With DFT (PBEsol), we obtain for the (100) surface of GeSiC2 (Ama2) (13.2 Å film) (remark: doubtful: the cells may differ in a second way, such as a distortion that only some of them made, so their differences needn't come from the stated change) a surface energy of 0.05 J/m².
With HSEsol, we obtain for the point defect Si_O (site 2 of 5) in beta-magnesium molybdate (substituted fraction x = 1/32) a theoretical widest gap near the Fermi level of 1.837 eV, a theoretical gap between filled and empty levels of 1.409 eV and a net spin moment of the cell of 2 μB. When undoped MgMoO4 (C2/m) is measured, the band gap is 4.97 eV (single crystal, optical absorption edge).
With AK13, we obtain for a neutral Cd vacancy in Mg2CdZnSe4 (P3m1) (32-atom cell) (remark: doubtful: the moment doesn't fit the electron count, so bands are partly filled on this k-mesh) a theoretical widest gap near the Fermi level of 2.574 eV and a theoretical gap between filled and empty levels of 0.000 eV.
With DFT (PBEsol), we obtain for Zr2VCN2 (010) (Imm2) (slab thickness = 6.7 Å) a surface energy of 1.37 J/m².
With WC, we obtain for Sc3PdNi2 (110) (P4/mmm) (slab thickness = 4.5 Å) a work function of 2.74 eV.
With HSE06 hybrid DFT, we obtain for CaSc2Zn9 (C2/m) (remark: doubtful: it includes the strain energy of another functional's geometry) a formation energy of -0.29 eV per atom.
With r2SCAN meta-GGA, we obtain for PdCuAl2 (Fm-3m) a formation energy of -0.57 eV per atom.
Calculations on Ca4PBr5 (C2/m) with DFT (PBEsol) yield an elastic Debye temperature of 215.1 K.
Calculations on K2In2I5Br (P1) with HSE06 hybrid DFT yield an energy of mixing from KInI3 and KInBr3 in the R3 structure of 3.606 meV/atom.
With r2SCAN meta-GGA, we obtain for the neutral point defect Cu_i in InAl7P5As3 (Cm) (32-atom cell, μi = μi(pure element)) a formation energy of 2.20 eV.
With SOGGA, we obtain for a thin film exposing the (001) face of TiPdP (slab thickness of about 11 Å, indexed in the ordered cell, Ti atoms nearest the surface replaced with Hf) a work function of 3.74 eV.
Calculations on Au4Ag7 (P-6m2) with DFT (PBEsol) yield a density of states within about 0.4 eV of the Fermi level of 0.277 states/eV per atom.
With DFT (PBEsol), we obtain for Ta8Sn (110) (I4/mmm) (slab thickness = 20.8 Å) a density of states within about 0.2 eV of the Fermi level of 1.049 states/eV per atom.
Calculations on YSO (Cmce) with HSE06 hybrid DFT yield a formation energy of -2.80 eV per atom.
With r2SCAN meta-GGA, we obtain for Ni2AuZn (100) (Pmmn) (slab thickness = 10.6 Å) a mean distance to the nearest neighbour of 2.527 Å, a distance between the film's outermost nuclei of 8.723 Å and a shortest distance between two atoms of 2.488 Å.
With rev-vdW-DF2, we obtain for TaAlSi (0001) (P3212) (slab thickness = 6.7 Å) (remark: doubtful: it includes the strain energy of another functional's geometry) a surface energy of 2.25 J/m².
With DFT (PBEsol), we obtain for KTlCl2 (R3m) a lowest optical phonon at the zone centre (negative if imaginary) of 52.30 cm⁻¹.
With r²SCAN-L, we obtain for InAl4GaSe5S (Cm) a hole mass (harmonic mean over directions) of 0.484 m_e.
With AM05, we obtain for the neutral point defect Vac_Zn in RbKZnGe (Amm2) (32-atom cell, μi = μi(pure element)) (remark: doubtful: it includes the strain energy of another functional's geometry) a formation energy of 1.06 eV.
Calculations on the point defect N_O in Fr2VOF5 (I4mm) (substituted fraction x = 1/4) with r2SCAN meta-GGA (remark: doubtful: the run may have ended in a false, metastable or unconverged electronic or spin state) yield a largest spin moment on one atom of 0.779 μB.
With r2SCAN meta-GGA, we obtain for the point defect Pb_Mg in Heusler MgNi2In (substituted fraction x = 1/8) (remark: doubtful) a substitution energy of 1.29 eV.
Calculations on the point defect Ni_Pt (next to 6 Y) in Y6Pt13Ga4 (Im-3m) (substituted fraction x = 1/26) with HSE06 hybrid DFT yield a density of states within about 0.4 eV of the Fermi level of 0.297 states/eV per atom.
With HSE06 hybrid DFT, we obtain for the neutral point defect Vac_Y (20-fold site) in YRh2Pt (C2/m) (36-atom cell, μi = μi(pure element)) (remark: doubtful: it includes the strain energy of another functional's geometry) a formation energy of 6.05 eV.
With HSE06 hybrid DFT, we obtain for VB3 (C2/m) (remark: doubtful: it includes the strain energy of another functional's geometry) a formation energy of -0.58 eV per atom.
With DFT (PBEsol), we obtain for Co3RhNi4Cu6 (Pm) a density of 9.600 g/cm³, a mean distance to the nearest neighbour of 2.461 Å, a lattice constant a of 4.309 Å, a lattice constant b of 2.508 Å, a lattice constant c of 14.42 Å and a β of the conventional cell of 96.06 °.
With OFR2, we obtain for IrCoGe4 (P4/mmm) (remark: doubtful: it includes the strain energy of another functional's geometry) a formation energy of -0.16 eV per atom.
With DFT (PBEsol), we obtain for Tl2MnBr2Cl4 (I4/mmm) (remark: doubtful) a hole mass (harmonic mean over directions) of 0.961 m_e.
With r²SCAN+rVV10, we obtain for xifengite (Fe5Si3) a density of states within about 0.4 eV of the Fermi level of 0.689 states/eV per atom, a spin polarisation near the Fermi level of -60.40 % and a largest spin moment on one atom of 2.275 μB. When it is measured, the ordered moment is 1.05 μB (D8_8 (Mn5Si3 type), for Fe, 0 K, 4d site).
Calculations on a neutral Mg vacancy (next to 2 Ca, 9 Mg and 1 Pd) in CaMg11Pd (P-1) (26-atom cell, from the pure elements) with DFT (PBEsol) yield a formation energy of 0.84 eV.
With MACE-MPA-0 (machine-learned potential), we obtain for RuCo2Ni2Si10 (I4/mmm) a formation energy of -0.42 eV per atom.
Calculations on the point defect N_O in CaCu3Sn4O12 (Im-3) (substituted fraction x = 1/24) with DFT (PBEsol) yield a net spin moment of the cell of 5 μB and a largest spin moment on one atom of 0.604 μB.
Calculations on Mg3ZnS2Se2 (Pm) with DFT (PBEsol) yield a volume of 23.3 Å³ per atom.